DFT results

ordered TaAs₀.₅P₀.₅ in R3m, No. 160; HSE12s; calculated band gap: 0.00 eV
strontium tantalum niobium oxide (Sr₂TaNbO₇) in Cm, No. 8, (001) plane strained biaxially by -4.5%, remaining dimensions unchanged; B1WC; calculated band gap: 5.75 eV
cadmium magnesium zinc sulfide (Cd₂MgZn₃S₆) in P1, No. 1; HSE06; calculated band gap: 2.98 eV
Mg2HgZn5Se8 in P3m1, -1.5% uniaxial strain along [11-20]; HSE06; calculated band gap: 1.47 eV
Ba₂LuPO₆ in Fm3̄m, No. 225, (001)-plane biaxial strain: +1.6%; HSE06; calculated band gap: 6.11 eV
silver gold telluride (Ag₃AuTe₂) in R32, No. 155; HSE06; calculated band gap: 0.93 eV; vs experiment: Ag3AuTe2 (cubic petzite, I4132): band gap = 0.58 eV (powder, 300 K, UV-Vis-NIR diffuse reflectance)
Sb4Se4TeS in P2/m, -0.5% biaxial strain in the (001) plane; rVV10; calculated band gap: 0.00 eV
Cu2ZnGeTe4 in I-4, -0.5% biaxial strain in the (110) plane; HISS; calculated band gap: 1.02 eV
TiGeSi₂O₈ in Immm, No. 71; r²SCAN+D3(BJ); calculated band gap: 2.16 eV
sodium rhodium boride (NaRh₃B) in P6/mmm, No. 191, using the NaPt₃B cell parameters; PBEsol; calculated band gap: 0.00 eV
LaScPt₂Zn intermetallic in I4̄m2, No. 119, (001)-plane biaxial strain: -3%; PBEsol; calculated band gap: 0.00 eV
Y₂ZnIn intermetallic in Fm3̄m, No. 225, (110)-plane biaxial strain: +1%; vdW-DF-cx; calculated band gap: 0.00 eV
Pt₃Li₂ intermetallic in P3̄m1, No. 164; MS0; calculated band gap: 0.00 eV
silver copper aluminum selenide (AgCuAl₂Se₄) in I4̄, No. 82, at 4 GPa; HSE06; calculated band gap: 2.45 eV
VHfCN in I4̄m2, No. 119; HISS; calculated band gap: 0.00 eV
antiperovskite Sr₃SnO; B1WC; calculated band gap: 0.28 eV